DFT results

CmS2 (P21/m), -1.6% uniaxial strain along [001] / PBEsol+SOC / largest local spin magnetic moment μ_spin 6.339 μ_B / maximum absolute m_orb over all atomic sites 0.088 μ_B
FeNaCs₂I₆ (P-3m1, No. 164) / r2SCAN / largest local spin magnetic moment μ_spin 3.822 μ_B
C₁₆H₂₄Br₄CuN₂ (C2, No. 5), lattice parameters set to C₁₆H₂₄Cl₄CuN₂ values / r2SCAN / largest local spin magnetic moment μ_spin 0.490 μ_B
NbCrN₂ (Cm, No. 8) / HSE06 / largest local spin magnetic moment μ_spin 2.699 μ_B
Gd₃CdO (R-3m, No. 166), -3% [0001] uniaxial strain / PBEsol / largest local spin magnetic moment μ_spin 6.934 μ_B / energy relative to the unstrained structure 7.073 meV per atom / stress along the uniaxial loading direction (positive for tension) -3.486 GPa
MnScCsI₆ (P312, No. 149), +3% equibiaxial strain in (0001), other strain components zero / LDA / largest local spin magnetic moment μ_spin 4.543 μ_B
C₄H₁₂Br₄FeP (F-43m, No. 216) / LDA+U / largest local spin magnetic moment μ_spin 4.020 μ_B
pyrolusite (MnO₂), +0.75% (001) biaxial strain / r2SCAN / largest local spin magnetic moment μ_spin 2.401 μ_B / energy relative to the unstrained structure 1.485 meV per atom / mean in-plane normal stress in the tension-positive convention 3.432 GPa [observed: unstrained MnO2 (rutile, P42/mnm): ordered moment = 2.34 μB (for Mn, neutron scattering)]
NpNaKCl₆ (Cm, No. 8) / PBEsol / largest local spin magnetic moment μ_spin 3.156 μ_B
VMnCoS₄ (Cm, No. 8), spiral order, spins rotating in 120° steps / AM05 / largest local spin magnetic moment μ_spin 1.090 μ_B
PbFeTeO₆ (P312, No. 149) / MS-B86bl / largest local spin magnetic moment μ_spin 1.685 μ_B
MnCaSb₂ (P4/nmm, No. 129), +1.5% (001) biaxial strain / PBEsol / largest local spin magnetic moment μ_spin 3.465 μ_B / energy relative to the unstrained structure 3.689 meV per atom / mean in-plane normal stress in the tension-positive convention 1.616 GPa
NbCrBa₂O₆ (Fm-3m, No. 225), +1.6% axial strain along [111] at fixed cross-section / HSE06 (remark: not the ground state) / largest local spin magnetic moment μ_spin 2.813 μ_B
HgMnTe2 (P3m1) / r2SCAN (remark: not the ground state) / largest local spin magnetic moment μ_spin 4.434 μ_B
Tl2LiCrH6 (P-3m1) / CAM-B3LYP / largest local spin magnetic moment μ_spin 2.917 μ_B
MnCa₂O₃ (Immm, No. 71) / optB88-vdW+U / largest local spin magnetic moment μ_spin 4.601 μ_B
fluorite AmO₂ / LDA (remark: doubtful: a missing or small moment may come from starting with too little spin, or none) / largest local spin magnetic moment μ_spin 0.000 μ_B
MnRb₂Br₄ (Fmmm, No. 69), +1% [001] uniaxial strain / HSE06 / largest local spin magnetic moment μ_spin 4.511 μ_B
ZrNiLa₂O₆ (R-3, No. 148) / PBEsol (remark: not the ground state) / largest local spin magnetic moment μ_spin 1.556 μ_B
Ni₂SrO₆ (P-31m, No. 162), lattice parameters set to SrPt₂O₆ values / HSE12 / largest local spin magnetic moment μ_spin 0.984 μ_B
HgCr2O4 (I41/amd) / r2SCAN+rVV10 / largest local spin magnetic moment μ_spin 2.429 μ_B [observed: HgCr2O4 (Fd-3m): ordered moment = 1.74 μB (for Cr, assuming a single magnetic phase, at a low temperature, by neutron diffraction, on a polycrystal)]
Mg5Ni3O8 (R-3m), spins parallel / HSE06 / largest local spin magnetic moment μ_spin 1.698 μ_B
CoPbS₂ (P4/nmm, No. 129), (100)-layered antiferromagnetic order / GAM (remark: doubtful) / largest local spin magnetic moment μ_spin 0.721 μ_B
TaFePb₂O₆ (Pmm2, No. 25), +2% [001] uniaxial strain / HSE06 (remark: not the ground state) / largest local spin magnetic moment μ_spin 4.210 μ_B [observed: unstrained TaFePb2O6 (alloy, R3m): ordered moment = 3.08 μB (for Fe, 10 K, neutron powder diffraction)]